1. Ru₂CoAgAl₆ (Amm2), under 20 GPa: PET-OMAD-S (machine-learned potential) volume 12.3 Å³ per atom
2. C₁₉H₁₅NO₆S₄ (P-1), under 0.5 GPa: r2SCAN+D3(BJ) (remark: doubtful: the cell isn't fully relaxed) volume 10.4 Å³ per atom [experimental value: C19H15NO6S4 (P-1) at ambient pressure: volume 11.40 Å³/atom (300 K, diffraction)]
3. BaPbSn2O6 (Amm2), -1% biaxial strain in the (001) plane: r2SCAN meta-GGA volume 13.8 Å³ per atom
4. TaTiCo3Cu (R3m), +0.8% uniaxial strain along [0001]: r2SCAN+SOC volume 12.4 Å³ per atom
5. Mg2Hg2ZnTe5 (R3m): r2SCAN meta-GGA volume 33.4 Å³ per atom
6. La4MoSbSe2 (P2/m): HSE06 hybrid DFT volume 30.8 Å³ per atom
7. Cs2InSb (P21/m), +1% uniaxial strain along [010]: HSE06 hybrid DFT volume 50.3 Å³ per atom
8. C8H18N2O4 (C2/m): PET-OMat-S+D3(BJ) (machine-learned potential) volume 8.1 Å³ per atom [experimental value: volume 8.38 Å³/atom (298 K, diffraction)]
9. K₂ZnCl₂Br₂ (I4/mmm): SCAN volume 27.9 Å³ per atom
10. Zn₅HgSe₃Te₃ (P3m1): Stillinger-Weber (force field) volume 26.4 Å³ per atom
11. NiSi (Pmmn): DFT (PBEsol) volume 11.4 Å³ per atom [experimental value: NiSi (Pnma): volume 12.10 Å³/atom (diffraction)]
12. YPd2Mg3 (P6/mmm): HSE03 volume 20.1 Å³ per atom
13. LiCd₂GaS₄ (I-4), +4.5% equibiaxial strain in (001): CHGNet 0.3.0 (machine-learned potential) volume 23.6 Å³ per atom
14. Pd₂InBi₃ (Amm2): DFT (PBEsol) volume 24.3 Å³ per atom
15. CoPtCu₃Al₃ (P4mm): MACE-MPA-0 (machine-learned potential) volume 12.8 Å³ per atom
16. AuVF₆ (R-3): r2SCAN meta-GGA volume 13.7 Å³ per atom
17. Mn6IrCo (P4/mmm): DFT (PBEsol) volume 10.8 Å³ per atom
18. Ti6Al3C2N (P6322): PET-OMat-S (machine-learned potential) volume 13.7 Å³ per atom
19. Hf₃Zr₃CoSb₂ (P-62m): PET-OMat-S (machine-learned potential) volume 21.1 Å³ per atom
20. Ba₃SrV₂O₈ (Amm2): r2SCAN meta-GGA volume 14.5 Å³ per atom
21. K₂LiAs (Cmcm): WC volume 30.0 Å³ per atom
22. Ga₃Al₂As₅ (I-4m2), +1% equibiaxial strain in (001): r2SCAN meta-GGA volume 23.0 Å³ per atom
23. MoCoGe (Pnma): MACE-MPA-0 (machine-learned potential) volume 13.3 Å³ per atom
24. CaNi₂Sb₂O₄Se₂ (I4/mmm), -1.2% strain applied along the [110] axis: r2SCAN+rVV10 volume 16.1 Å³ per atom